Li₂BeSi [F-43m] by r2SCAN -> calculated smallest valence-to-conduction band gap at the same k-point 1.136 eV
CdTiO3 [R3c] by SG4 -> calculated smallest valence-to-conduction band gap at the same k-point 2.489 eV [experimental value: CdTiO3 (Pnma): band gap = 2.8 eV (powder, diffuse reflectance)]
scheelite-type YVO₄, ε_[001] = +2%, uniaxial by HSE06 -> calculated smallest valence-to-conduction band gap at the same k-point 4.421 eV [experimental value: unstrained YVO4 (I41/amd): band gap = 3.7 eV (phosphor host, Eu activated)]
Pb₃SnS₄ [R-3m], fixed Pb₃SnSe₄ cell by TPSSh -> calculated smallest valence-to-conduction band gap at the same k-point 0.917 eV
In₂GaPAs₂ [I-4m2] by HISS -> calculated smallest valence-to-conduction band gap at the same k-point 1.189 eV
AlB₃N₄ [P-43m], under an applied pressure of 16 GPa by AM05 -> calculated smallest valence-to-conduction band gap at the same k-point 3.459 eV
Na2SrPbBr6 [R3] by LDA -> calculated smallest valence-to-conduction band gap at the same k-point 3.748 eV
Mg2Hg2Se3Te [R3m], -2% biaxial strain in the (11-20) plane by r2SCAN+SOC -> calculated smallest valence-to-conduction band gap at the same k-point 0.208 eV
Li₂MgH₄ [I4/mmm] by evGW@r2SCAN -> calculated smallest valence-to-conduction band gap at the same k-point 7.332 eV
KLiTe [P4/nmm] by LC-ωPBE -> calculated smallest valence-to-conduction band gap at the same k-point 7.842 eV
ordered Si₀.₅Ge₀.₅ [Pnnm] by GW (G0W0 from HSE06) -> calculated smallest valence-to-conduction band gap at the same k-point 1.117 eV
ordered In₀.₅Ga₀.₅S₀.₅Te₀.₅ [Pm], +2% isotropic strain within the (001) plane by TASK -> calculated smallest valence-to-conduction band gap at the same k-point 1.959 eV
orthorhombic CsPbBr₃ by HLE16 -> calculated smallest valence-to-conduction band gap at the same k-point 4.113 eV
ordered Al₀.₂Sc₀.₄In₀.₄N [Imm2] by HISS+SOC -> calculated smallest valence-to-conduction band gap at the same k-point 3.382 eV
ordered In₀.₂₅Al₀.₇₅Bi [P3m1], fixed InAl₃Sb₄ cell by HISS -> calculated smallest valence-to-conduction band gap at the same k-point 0.634 eV
BaHfN₂ [P4/nmm] by B3PW91 -> calculated smallest valence-to-conduction band gap at the same k-point 2.698 eV [experimental value: smallest direct gap = 2.18 eV (298 K, diffuse reflectance)]